Calculated properties

| formula | symmetry | system | experimental value | method | remark | result |
|---|---|---|---|---|---|---|
| Mn2O8S3 | No. 15 | - | - | PBE+U | - | energy of formation -1.77 eV/atom |
| FeMnPdPt | No. 47 | at 5 gigapascals | - | SevenNet-0 (machine-learned potential) | - | volume 13.2 Å³/atom |
| BaHgO2 | No. 166 | - | BaHgO2 (P6322): volume 20.59 Å³/atom (diffraction) | PET-MAD-S 1.6 (machine-learned potential) | - | volume 23.8 Å³/atom |
| HZO | No. 115 | (001) in-plane biaxial strain of -2% | - | PBEsol | - | energy relative to the unstrained cell 17.29 meV/atom; mean in-plane stress, positive in tension -12.61 GPa |
| S8Si3Sn | No. 5 | sheared by +1.8% between the [010] and [001] axes | - | PBE | - | mean distance to the nearest neighbour 2.173 Å; shortest distance from Si to its first shell of neighbours 2.136 Å; longest distance from Si to its first shell of neighbours 2.171 Å |
| ceria (CeO2) | Fm-3m | - | - | SevenNet-0 (machine-learned potential) | - | lowest optical phonon at the zone centre (negative if imaginary) 226.0 cm⁻¹ |
| AlBNAs | Pmm2 | - | - | LDA | - | energy of formation -0.51 eV/atom |
| B2GaN3 | No. 44 | (001) in-plane biaxial strain of +0.8% | - | PBEsol | - | energy relative to the unstrained cell 1.582 meV/atom; mean in-plane stress, positive in tension 4.510 GPa |
| MoRuSi | No. 216 | at the lattice parameters of MoCoSi | - | PET-OMat-S (machine-learned potential) | - | longitudinal speed of sound in a polycrystal 7.345 km/s; transverse speed of sound in a polycrystal 2.980 km/s; elastic Debye temperature 414.7 K |
| Cu5NiSn2 | No. 38 | under biaxial strain of -3% in the (010) plane, other dimensions fixed | - | MS2 | - | density of states within about 0.2 eV of the Fermi level 0.377 states/eV per atom |
| Al4P3As | R3m | +1.5% shear strain between [0001] and [11-20] | - | PET-MAD-S 1.6 (machine-learned potential) | - | energy relative to the unstrained cell 0.546 meV/atom; shear stress 0.578 GPa |
| germanium diselenide | No. 72 | - | GeSe2 (orthorhombic): density 4.345 g/cm³ | r²SCAN+D3(BJ) | - | density 4.386 g/cm³; mean distance to the nearest neighbour 2.370 Å; lattice constant a 6.210 Å; lattice constant b 9.172 Å; lattice constant c 6.132 Å; mean distance from the Ge site to its 4 nearest neighbours 2.370 Å |
| alpha-tantalum metal | - | - | volume 18.01 Å³/atom (diffraction) | LDA | - | volume 17.2 Å³/atom |
| Mo2SSeTe2 | P3m1 | +2% biaxial strain in the (0001) plane | - | rev-vdW-DF2 | - | volume 22.8 Å³/atom |
| CoPdSi4 | R-3m | - | - | r2SCAN | - | volume 14.1 Å³/atom |
| MoN2Ti | No. 187 | (10-10) in-plane biaxial strain of -2% | - | PET-OMat-S (machine-learned potential) | - | volume 9.7 Å³/atom |
| B4FeTa5 | No. 164 | - | - | PBE | - | volume 13.1 Å³/atom |
| AsBiClCu | No. 160 | at 1 gigapascals | - | PBE | - | volume 27.6 Å³/atom |
| InGaAl2Sb4 | Cm | -1% uniaxial strain along [001] | - | PBE+D3 | - | calculated band gap 0.49 eV |
| 8H-silicon carbide | No. 186 | uniaxial [0001] strain of -4.5%, laterally clamped | unstrained SiC (phase not stated): hole mass 1 m_e (mean value) | LDA | - | hole mass (harmonic mean over directions) 0.549 m_e; energy relative to the unstrained cell 38.46 meV/atom; uniaxial stress, positive in tension -27.73 GPa |
| SnGeS4 | - | sheet, -2% uniaxial strain in its plane, at right angles to a shortest lattice vector | - | PET-MAD-S 1.6+D3(BJ) (machine-learned potential) | - | energy relative to the unstrained cell 3.441 meV/atom; uniaxial stress, positive in tension -1.539 N/m |
| MgFeO3 | R-3 | -2% biaxial strain in the (0001) plane | - | SevenNet-l3i5 (machine-learned potential) | - | volume 10.0 Å³/atom |
| Pb2SSe | - | sheet | - | PBE0@PBE | doubtful | electron affinity 2.51 eV |
| MgMnS2 | C2/m | +1.5% shear strain between [001] and [010] | - | PBE | - | mean electron mass 1.18 m_e |
| MoSeTe | Pmn21 | - | - | PBE | - | energy of formation -0.20 eV/atom |
| Al5InN6 | No. 8 | - | - | r2SCAN | - | volume 11.2 Å³/atom |
| copper antimony ditelluride | No. 160 | - | - | LAK | - | density of states within about 0.2 eV of the Fermi level 0.302 states/eV per atom; mean Fermi velocity 3.725 10⁵ m/s |
| GePb2Sn | No. 115 | - | - | SCAN | - | density of states within about 0.2 eV of the Fermi level 0.192 states/eV per atom; mean Fermi velocity 6.943 10⁵ m/s |
| indium monoselenide | - | isolated sheet | - | HSE06@PBE | - | calculated smallest direct gap 2.474 eV |
| O8Ti3V | No. 8 | (001) in-plane biaxial strain of +0.5% | - | PBE | - | longest distance from Ti to its first shell of neighbours 2.144 Å; strain normal to the (001) plane -0.433 % |
| CaO4SrV | No. 107 | under uniaxial strain of -1.6% in the [001] direction | - | PBEsol | - | mean transverse strain 0.452 % |
| In2SSe | No. 160 | - | - | PET-OMat-S+D3(BJ) (machine-learned potential) | - | volume 27.8 Å³/atom |